Simulation summary

Task: estimate the PET-OMAD-S+D3(BJ) (machine-learned potential) result for GaBNP (#187).
Answer: cell volume per atom 14.9 Å³ per atom

Task: estimate the LDA+U result for GdPtHgCd (#216) (+2.4% strain applied along the [111] axis).
Answer: electronic DOS in a window of about ±0.2 eV centered on the Fermi energy 0.570 states/eV per atom, average Fermi velocity 6.898 10⁵ m/s, electron spin polarization in an energy window around E_F 3.95 % and largest atomic spin magnetic moment 6.940 μ_B

Q: What does r²SCAN give for SrCaAsI (#25)?
A: The calculated minimum direct energy gap is 1.432 eV.

Q: What does GGA-PBE give for In₄SbBi₃ (#107)?
A: The cell volume per atom is 30.7 Å³ per atom.

Q: What does GGA-PBEsol give for Ga₂BP₃ (#44) (biaxially strained by -1.5% in the (001) plane)?
A: The distance from gallium to the furthest atom in its first coordination sphere is 2.338 Å and the out-of-plane strain normal to (001) is 1.102 %.

Task: estimate the GGA-PBEsol result for ordered Sc₀.₆In₀.₂Al₀.₂N (#160) (biaxially strained by +1% in the (0001) plane).
Answer: a-axis lattice constant 3.170 Å, unit-cell parameter c 38.16 Å, density ρ 5.200 g/cm³, mean NN distance 2.207 Å, shortest N nearest-neighbour distance 2.130 Å and distance from nitrogen to the furthest atom in its first coordination sphere 2.324 Å

Q: What does GGA-PBE give for GeSi₈C₃ (#8) (+2% strain applied along the [001] axis)?
A: The electronic DOS in a window of about ±0.4 eV centered on the Fermi energy is 0.142 states/eV per atom.

Q: What does GGA-PBEsol give for ThAu₂ (#191) (under 3 GPa)?
A: The a-axis lattice constant is 4.733 Å, the unit-cell parameter c is 3.305 Å, the density ρ is 16.21 g/cm³ and the mean NN distance is 2.886 Å.
Experiment gives ThAu2 (P6/mmm) at ambient pressure a = 4.74, c = 3.402 Å (diffraction).

Q: What does DFT-LDA give for ScRe₆Ge₆ (#191) (lattice fixed to that of ScMn₆Ge₆)?
A: The electronic DOS in a window of about ±0.4 eV centered on the Fermi energy is 0.585 states/eV per atom.

Task: estimate the PET-OMat-S (machine-learned potential) result for Mg2CrWO8 (Amm2).
Answer: cell volume per atom 13.4 Å³ per atom

Task: estimate the r²SCAN result for NbMoCSi (#156) (P3m1 ordering, 57% unlike pairs).
Answer: E_f -0.21 eV per atom

Q: What does GGA-PBEsol give for HfSn₃O₆ (#123)?
A: The calculated VBM–CBM gap is 1.76 eV.

Q: What does GGA-PBE give for α-ThSi2-type strontium disilicide?
A: The density ρ is 3.465 g/cm³, the mean NN distance is 2.624 Å, the a-axis lattice constant is 4.460 Å, the unit-cell parameter c is 13.86 Å and the mean radius of the first coordination shell around the silicon site is 2.335 Å.
When it is measured, the density is 3.51 g/cm³ (α-ThSi2 type, high-pressure high-temperature synthesised form, X-ray diffraction) and a = 4.438, c = 13.83 Å (α-ThSi2 type).

Q: What does GGA-PBE give for tungsten silicide (WSi₂) (#71) (lattice fixed to that of TiSi₂)?
A: The electronic DOS in a window of about ±0.2 eV centered on the Fermi energy is 0.315 states/eV per atom and the average Fermi velocity is 5.919 10⁵ m/s.

Q: What does PBE0@PBE give for tetraphosphorus pentasulfide (P₄S₅) (#11) (+5.4% shear, axes [100] and [010])?
A: The calculated VBM–CBM gap is 3.81 eV.

Q: What does r²SCAN give for Mg₂Sn₃O₅ (#160) (remark: doubtful: it includes the strain energy of another functional's geometry)?
A: The E_f is -1.64 eV per atom.